Computed values

MoTaW12 in P-1, no. 2 was studied in SevenNet-l3i5 (machine-learned potential), where its volume equals 16 Å³/atom.
Within PET-MAD-S 1.6 (machine-learned potential), Ni4GeSi in Pmn21, no. 31 (+1% uniaxial strain along [010]) is found to have a volume of 11 Å³/atom.
Within PET-MAD-S 1.6 (machine-learned potential), Nb2ZrHf3N6 in P3m1, no. 156 (-3% biaxial strain in the (0001) plane) is found to have a volume of 11 Å³/atom.
Within GGA-PBEsol, Ti7HfSi8 in Pmmm, no. 47 (+0.8% uniaxial strain along [010]) is found to have a volume of 15 Å³/atom.
Fe2Ni5 in R-3m (+1.5% biaxial strain in the (11-20) plane) was studied in GGA-PBEsol, where its volume equals 11 Å³/atom.
Al2TiO5 in Cmc21 was studied in rigid-ion Morse (force field), where its volume equals 10 Å³/atom.
NaCl-type NaBr was studied in r²SCAN, where its volume equals 26 Å³/atom. Experiment gives it a volume of 26.65 Å³/atom (305 K, diffraction).
C54 TiSi2 in Fddd (-2.4% biaxial strain in the (001) plane) was studied in GGA-PBE, where its volume equals 14 Å³/atom. In experiments on unstrained TiSi2 (Fddd), the volume is 14.14 Å³/atom (diffraction).
CuInW2O8 in P2 was studied in CHGNet 0.3.0+D3(BJ) (machine-learned potential), where its volume equals 12 Å³/atom. As measured, CuInW2O8 (C2/c) has a volume of 11.68 Å³/atom (diffraction).
Within MACE-MPA-0 (machine-learned potential), GaHg2AgO4 in P2/m, no. 10 is found to have a volume of 15 Å³/atom.
W3Nb2 in I4/mmm was studied in LAK, where its volume equals 17 Å³/atom.
SnSi4Ge5 in I-4m2 (-2.4% biaxial strain in the (001) plane) was studied in GGA-PBEsol, where its volume equals 22 Å³/atom.
NbTa2HfC4 in I4/mmm, no. 139 was studied in PET-MAD-S 1.6 (machine-learned potential), where its volume equals 11 Å³/atom.
Hg3Cd2Se3Te2 in R3m, no. 160 was studied in GGA-PBEsol, where its volume equals 31 Å³/atom.
VTa3S10 in Amm2, no. 38 was studied in AM05, where its volume equals 28 Å³/atom.
AlMn in Pm-3m, no. 221 was studied in PET-OMat-S (machine-learned potential), where its volume equals 13 Å³/atom.
cubic SrTiO3 in Pm-3m (-1.6% biaxial strain in the (001) plane) was studied in PET-OMAD-S (machine-learned potential), where its volume equals 12 Å³/atom. As measured, unstrained SrTiO3 (Pm-3m) has a volume of 11.91 Å³/atom (diffraction).
AlB3P4 in Imm2, no. 44 was studied in PBE+D3(BJ), where its volume equals 17 Å³/atom.
Within r²SCAN, TaAlO4 in Cmc21, no. 36 (at 10 GPa) is found to have a volume of 11 Å³/atom. Measurements on TaAlO4 (C2/m) at ambient pressure find a volume of 11.73 Å³/atom (diffraction).
Ni8PdFe2Mn in P4mm, no. 99 (+1.5% uniaxial strain along [001]) was studied in GGA-PBE, where its volume equals 12 Å³/atom.
Within GGA-PBEsol, GaIn2AlO6 in R3, no. 146 (-1.5% biaxial strain in the (0001) plane) is found to have a volume of 11 Å³/atom.
Within PET-OMat-S (machine-learned potential), Cd6SeS2Te3 in P31m, no. 157 is found to have a volume of 32 Å³/atom.
Within GGA-PBE, Ta2CaO6 in P42/mnm, no. 136 (+0.8% biaxial strain in the (100) plane) is found to have a volume of 13 Å³/atom. Experimentally, unstrained Ta2CaO6 (Pnma) has a volume of 12.41 Å³/atom (diffraction).
Cu3In5 in Pm (-1% biaxial strain in the (001) plane) was studied in PET-OMat-S (machine-learned potential), where its volume equals 21 Å³/atom.